Computed values

LiTaPd2 (C2/m) (no spin) was studied in r²SCAN, where its shear modulus equals 33 GPa and its Young's modulus equals 86 GPa. NaLiAu₄ (F4̄3m, cubic) was studied in r²SCAN, where its shear modulus equals 28 GPa and its Young's modulus equals 77 GPa. Er₂Mg₃ (I4/mmm, tetragonal) (spin-paired calculation) was studied in PBE, where its shear modulus equals 24 GPa and its Young's modulus equals 62 GPa. Within r2SCAN+rVV10, CsAlTi2O6 (C2/c) is found to have a shear modulus of 38 GPa and a Young's modulus of 100 GPa. Within r²SCAN, EuIr₂GeAs (I4mm, tetragonal) is found to have a shear modulus of 62 GPa and a Young's modulus of 154 GPa. CaAu8 (P-31m) was studied in r²SCAN, where its shear modulus equals 16 GPa and its Young's modulus equals 46 GPa. Within r²SCAN, Lu₄OsAu₃ (Im3̄m, cubic) (spin-paired calculation) is found to have a shear modulus of 40 GPa and a Young's modulus of 109 GPa. Within r²SCAN, Na₂ZrF₆ (P6̄2m, hexagonal) is found to have a shear modulus of 32.6 GPa and a Young's modulus of 85 GPa. LiGa (P6₃/mmc, hexagonal) was studied in r²SCAN, where its shear modulus equals 34 GPa and its Young's modulus equals 81 GPa. CrReO₄F₂ (P1, triclinic) was studied in r2SCAN+U, where its shear modulus equals 55.9 GPa and its Young's modulus equals 115 GPa. Within r²SCAN, ScMoTcRu (F-43m) is found to have a shear modulus of 102 GPa and a Young's modulus of 265 GPa. Ti₂CdB₂ (P6̄m2, hexagonal) was studied in r²SCAN, where its shear modulus equals 48 GPa and its Young's modulus equals 130 GPa. Within r2SCAN+rVV10, NaOH (Amm2, orthorhombic) is found to have a shear modulus of 20 GPa and a Young's modulus of 53 GPa. LuAu (Cmcm, orthorhombic) was studied in PBE, where its shear modulus equals 20.2 GPa and its Young's modulus equals 56 GPa. Within r2SCAN+rVV10, Tl₃TaS₄ (I4̄3m, cubic) is found to have a shear modulus of 7 GPa and a Young's modulus of 19 GPa. Within r²SCAN, LaGdPt (Pnma, orthorhombic) is found to have a shear modulus of 16 GPa and a Young's modulus of 43 GPa. Nb4CoSi (P4/mcc) was studied in r²SCAN, where its shear modulus equals 108 GPa and its Young's modulus equals 275 GPa. HfRu₂Be₃ (P6/mmm, hexagonal) was studied in PBE, where its shear modulus equals 55 GPa and its Young's modulus equals 148 GPa. RbLi₅Sb₂ (R3̄m, rhombohedral) was studied in r²SCAN, where its shear modulus equals 18.1 GPa and its Young's modulus equals 43 GPa. TlSnF₃ (P1, triclinic) was studied in r2SCAN+rVV10, where its shear modulus equals 6 GPa and its Young's modulus equals 16 GPa. Within r2SCAN+rVV10, vulcanite CuTe is found to have a shear modulus of 16 GPa and a Young's modulus of 41 GPa. CrVO4-type InPO₄ was studied in r2SCAN+rVV10, where its shear modulus equals 59 GPa and its Young's modulus equals 148 GPa. EuCuScTe₃ (Cmcm, orthorhombic) was studied in r2SCAN+rVV10, where its shear modulus equals 21 GPa and its Young's modulus equals 56 GPa. Within r²SCAN, SrBC₂I (P2₁, monoclinic) is found to have a shear modulus of 38 GPa and a Young's modulus of 88 GPa. Within PBE, MoSi2-type Hf₂Cu (I4/mmm, tetragonal) is found to have a shear modulus of 57 GPa and a Young's modulus of 148 GPa. Within r²SCAN, Pd₂Au₇P (P6̄m2, hexagonal) is found to have a shear modulus of 20 GPa and a Young's modulus of 58 GPa. Within r2SCAN+rVV10, Na₂Ti₂TeO₈ (P4₃2₁2, tetragonal) is found to have a shear modulus of 20 GPa and a Young's modulus of 54 GPa. ScPdIn (P6̄2m, hexagonal) was studied in r²SCAN, where its shear modulus equals 35 GPa and its Young's modulus equals 94 GPa. LaIr2Sn2 (P4/nmm) was studied in r²SCAN, where its shear modulus equals 38 GPa and its Young's modulus equals 104 GPa. Gd₂NH₂ (P3̄m1, trigonal) was studied in r²SCAN, where its shear modulus equals 69 GPa and its Young's modulus equals 172 GPa. Within r2SCAN+rVV10, BiP₆F₃ (P1̄, triclinic) is found to have a shear modulus of 21 GPa and a Young's modulus of 54 GPa. Experimentally, Ti3AlC (Pm-3m) has a shear modulus of 83.4 GPa (powder) and a Young's modulus of 208.9 GPa (powder). P-Ti₃AlC was studied in r²SCAN, where its shear modulus equals 109 GPa and its Young's modulus equals 267 GPa.